AuBr, free-standing 2D crystal / vdW-DF / E_vac − E_CBM 5.69 eV
Ba2BiTaO6 (Pmm2), +4.5% biaxial strain in the (100) plane, other dimensions held / LDA / theoretical band-gap energy 1.98 eV; vs experimental value: Ba2BiTaO6 (R-3): band gap 3.2 eV (film, 40 nm, optical absorption)
SnZnSi2O6 (C2/c), (100)-plane biaxial strain: +2.25%, cell clamped out of plane / GGA-PBEsol (remark: doubtful) / directional harmonic mean hole mass ⟨1/m_h*⟩⁻¹ 7.563 m_e
Ga4PAs3 (Amm2) / LDA+SOC / theoretical band-gap energy 0.52 eV; vs experimental value: Ga4PAs3 (alloy, F-43m): band gap 1.72 eV (film, photoluminescence)
TiWN (P3m1), +3% [0001] uniaxial strain / revPBE / density of states within about 0.2 eV of the Fermi energy 0.479 states/eV per atom / mean Fermi velocity ⟨v_F⟩ 4.978 10⁵ m/s
B2 MnAu (Pm-3m), (111) in-plane biaxial strain of -1.5% / SevenNet-l3i5 (machine-learned potential) / V/N 16.6 Å³ per atom
CoPt2Ni3Si6 (P4mm) / SevenNet-l3i5 (machine-learned potential) / lowest optical phonon frequency at Γ (imaginary shown as negative) 54.71 cm-1
B20 CoSi, (001) in-plane biaxial strain of +2.4% / GFN1-xTB (tight binding) / strain energy per atom 12.89 meV/atom / average in-plane stress (σ_xx + σ_yy)/2 (tensile > 0) 7.122 GPa
CaF2 (Fm-3m), -3% biaxial strain in the (001) plane, other dimensions held / HSE06@PBE / theoretical band-gap energy 9.78 eV; vs experimental value: unstrained CaF2 (Fm-3m): band gap 12.5 eV
CoFe2Pt (P4/mmm) / GGA-PBEsol (remark: not the ground state) / E_form -0.05 eV/atom
TaS2, free-standing 2D crystal / GGA-PBEsol (remark: without LO-TO splitting) / highest Γ-point phonon frequency 375 cm-1
SrPbTi2O6 (I-42m), (110) in-plane biaxial strain of +1.5% / GGA-PBE / a-axis length 5.598 Å / unit-cell edge length c 8.046 Å / density 6.411 g/cm^3 / ⟨d_NN⟩ 2.127 Å / shortest Ti–neighbor distance in the first coordination shell 1.960 Å / largest Ti–ligand distance in the first coordination shell 2.011 Å